Simulation summary

| formula | symmetry | case | experimental value | method | remark | result |
|---|---|---|---|---|---|---|
| AsAt3 | R-3 | at 6 GPa | - | DFT (LDA) | - | lowest zone-center optical phonon frequency (negative if imaginary) 42.52 cm⁻¹ |
| Sr3SSe2 | P-3m1 | - | - | hybrid DFT (HSE06) | without LO-TO splitting | highest-frequency Γ mode without LO–TO splitting 234 cm⁻¹ |
| CdZn3S3Te | P3m1 | - | - | BEEF-vdW | - | ΔEf -0.67 eV/atom |
| Au2ZnSiTe4 | I-4 | - | - | r2SCAN+D3(BJ) | doubtful: it includes the strain energy of another functional's geometry | ΔEf -0.14 eV/atom |
| Cd3SnS4 | P4/mmm | - | - | hybrid DFT (HSE06) | - | calculated energy band gap 0.00 eV |
| rock salt tin(II) selenide | Fm-3m | ε = +2.4% along [110], all other strain components zero | - | hybrid DFT (HSE06) | - | total energy per atom referenced to zero strain 4.290 meV atom⁻¹; longitudinal stress in uniaxial tension (+) or compression (−) 2.077 GPa |
| Mg-Pd compound Mg5Pd | P4/mmm | - | - | DFT (r2SCAN) | - | ΔEf -0.25 eV/atom |
| Ca-Ag-In compound CaAg2In | Fm-3m | pressure: 1.5 GPa | - | rSCAN | - | volume 21.0 Å³/atom |
| Sn5Si7 (tin silicide) | Cm | - | - | SG4 | - | ΔEf 0.21 eV/atom |
| In2SeS | Cm | +1% uniaxial deformation along [010] | - | rev-vdW-DF2 | - | total energy per atom referenced to zero strain 0.404 meV atom⁻¹; longitudinal stress in uniaxial tension (+) or compression (−) 0.516 GPa |
| Cs2MoOF5 | I4mm | - | - | DFT (r2SCAN) | - | lowest zone-center optical phonon frequency (negative if imaginary) 55.66 cm⁻¹ |
| WSi (tungsten silicide) | P4/nmm | -1% uniaxial deformation along [100] | - | DFT (r2SCAN) | - | volume 13.9 Å³/atom |
| MoInOCl4 | C2 | - | - | DFT (r2SCAN) | - | net magnetization 0.14 Bohr magnetons per atom |
| BaSrF4 (barium strontium fluoride) | P4/nmm | superlattice, 2/2 stacking | - | DFT-PBEsol | doubtful | hole eff. mass (directional harmonic avg.) 3.419 m_e |
| Ba2CdH6 (barium cadmium hydride) | Fm-3m | - | - | hybrid DFT (HSE06) | without LO-TO splitting | highest-frequency Γ mode without LO–TO splitting 1238 cm⁻¹ |
| CsSnI3 | I4/mcm | - | - | PBEsol0 | - | calculated smallest direct gap 1.253 eV |
| Mg2PbHg3Se3Te3 | Cm | - | - | DFT (r2SCAN) | - | average electron effective mass 0.09 m_e |
| Hg2Zn3Se5 (mercury zinc selenide) | R3m | - | - | DFT (r2SCAN) | without LO-TO splitting | highest-frequency Γ mode without LO–TO splitting 231 cm⁻¹ |
| La2RhCuC (lanthanum rhodium copper carbide) | P4/mmm | - | - | PET-MAD-S 1.6 (machine-learned potential) | - | ΔEf -0.36 eV/atom |
| CdInPSe | R3m | - | - | DFT (r2SCAN) | - | lattice parameter a 4.230 angstrom; lattice parameter c 21.06 angstrom; volumetric mass density 5.148 g cm⁻³; average nearest-neighbor distance ⟨dNN⟩ 2.573 angstrom |
| HfTiP (hafnium titanium phosphide) | P-62m | - | - | hybrid DFT (HSE06) | - | density of states within about 0.2 eV of the Fermi energy 0.510 states/eV per atom |
| LiAg2SbS4 | I-4 | - | - | PET-OMat-S (machine-learned potential) | - | lowest zone-center optical phonon frequency (negative if imaginary) 30.89 cm⁻¹ |
| orthorhombic copper metagermanate | Pmma | - | band gap 3.5 eV (orthorhombic chain germanate, optical absorption) | PBEsol+SOC | not the ground state | calculated energy band gap 0.00 eV |
| D03 Mg3La | - | - | volume 26.16 Å³/atom (diffraction) | MACE-MPA-0 (machine-learned potential) | - | volume 26.0 Å³/atom |